Formula; Symmetry; System; Functional; Remark; Result; lab value
ordered Zr₀.₅Ti₀.₅O₂; P2/c; -; PBEsol+U; -; calculated band gap 2.88 eV; Zr0.5Ti0.5O2 (alloy, Pbcn): band gap 3.65 eV (diffuse reflectance at room temperature)
NbMo(010) slab; Cmmm; 4.6 Å film; AM05; -; work function 4.18 eV; -
HfPdBi; I4mm; -; GGA-PBEsol; -; density of states within about 0.4 eV of the Fermi level 0.534 states/eV per atom; -
CdZn₂O₃; R3; -; r²SCAN; -; "lattice constant a 5.817 Å; lattice constant c 16.29 Å; density 6.076 g/cm³; mean distance to the nearest neighbour 2.005 Å; mean distance from Zn to its 4 nearest neighbours 1.997 Å"; -
LiBaBi(101̄0) slab; P6̄2m; 14.5 Å film; GGA-PBEsol; -; ionization potential 2.67 eV; -
ordered Hf₀.₅Zr₀.₅N; P3̄m1; -; r²SCAN; -; "lattice constant a 3.160 Å; lattice constant c 10.90 Å"; -
3R-niobium disulphide; -; free-standing 2D crystal, 1 layer; rev-vdW-DF2; -; work function 6.26 eV; -
hcp Al; P63/mmc; In substituting for Al, 1 in 48; PBE+D3(BJ); doubtful; density of states within about 0.4 eV of the Fermi level 0.379 states/eV per atom; -
InGa2AlO6; Cm; neutral Ga vacancy (6-fold site), 30-atom cell; GGA-PBEsol; -; "mean outward shift of the defect site's first shell of neighbours 0.284 Å; largest shift of a host atom 0.653 Å"; -
Ta₂PdS₆; C2/m; -; PET-MAD-S 1.6 (machine-learned potential); doubtful: it includes the strain energy of another functional's geometry; energy of formation -1.01 eV per atom; -
Mo2VReS8; Pmm2; neutral Mo vacancy (site 2 of 2), 24-atom cell, from the pure elements; SCAN; doubtful: it includes the strain energy of another functional's geometry; defect formation energy 5.65 eV; -
In2SeS; Cm; sheet, 2 layers; PBE+D3(BJ); doubtful; electron affinity 4.59 eV; -
MgCo₂(101̄0) slab; P6₃/mmc; 12.3 Å film; PET-OMat-S (machine-learned potential); -; surface energy 1.57 J/m²; -
Co₄Al₃Fe; Im3̄m; -; GGA-PBE; -; "density of states within about 0.4 eV of the Fermi level 0.474 states/eV per atom; spin polarisation near the Fermi level 30.13 %; largest spin moment on one atom 2.665 μB"; -
ordered LiCl₀.₅Br₀.₅(110) slab; P4/mmm; 10.7 Å film; GGA-PBEsol; -; ionization potential 6.75 eV; -
BP (boron phosphide); P6₃/mmc; free-standing 2D crystal, 3 layers; r²SCAN; -; calculated smallest direct gap 0.336 eV; BP (F-43m): smallest direct gap 4.25 eV (film, photo- and electroreflectance)
NaKHCl; I4̄m2; -; HSE; -; calculated band gap 4.77 eV; -
ordered Hf₀.₅Ti₀.₅Si(110) slab; Pmc2₁; 9.0 Å film; PW91; -; work function 3.11 eV; -
TaSiAs; P4/nmm; (100) surface, 8.7 Å film; r2SCAN+rVV10; doubtful: it includes the strain energy of another functional's geometry; surface energy 2.26 J/m²; -
3C-gallium(III) phosphide(110) slab; -; 7.7 Å film; LAK; -; ionization potential 5.77 eV; ionisation energy 5.95 eV ((110) face)
BN; P-6m2; sheet, 4 layers; r2SCAN+rVV10; -; cleavage energy 0.41 J/m²; -
HfGeO₄ (hafnium germanate); Pc; -; MACE-MPA-0+D3(BJ) (machine-learned potential); -; bulk modulus 191 GPa; HfGeO4 (I41/a): bulk modulus 242 GPa
LaScSb; I4/mmm; neutral Sc-on-La antisite, 30-atom cell; r²SCAN; -; density of states within about 0.4 eV of the Fermi level 1.229 states/eV per atom; -
HfSiC₂(112̄0) slab; R3m; 6.6 Å film; GGA-PBEsol; -; surface energy 1.72 J/m²; -
Pt₂NiTe₃; -; (100) surface slab, about 8 Å thick (on the ordered crystal's own axes), with Se for the outermost Te; WC; -; density of states within about 0.2 eV of the Fermi level 0.448 states/eV per atom; -
Nb2HfO6; P42/mnm; (001) surface, 9.0 Å film; HSE; doubtful: the cells may differ in a second way, such as a distortion that only some of them made, so their differences needn't come from the stated change; ionization potential 5.25 eV; -
NaLiTaNbO6; R3; -; HSE06@PBE; -; calculated band gap 5.08 eV; -
orthorhombic platinum silicide; -; -; LAK; -; density of states within about 0.4 eV of the Fermi level 0.235 states/eV per atom; -
InGaAlAs₃; P3m1; -; r²SCAN; -; volume 24.6 Å³ per atom; -
Si₂CGe; P3m1; neutral H interstitial, 36-atom cell, from the pure elements; PET-OMat-S (machine-learned potential); -; defect formation energy 0.79 eV; -
GdYGe₂(010) slab; Amm2; 4.3 Å film; LDA+U; -; calculated band gap 0.00 eV; -
orthorhombic perovskite scandium aluminate(001) slab; -; 7.5 Å film; GGA-PBE; -; surface energy 1.57 J/m²; -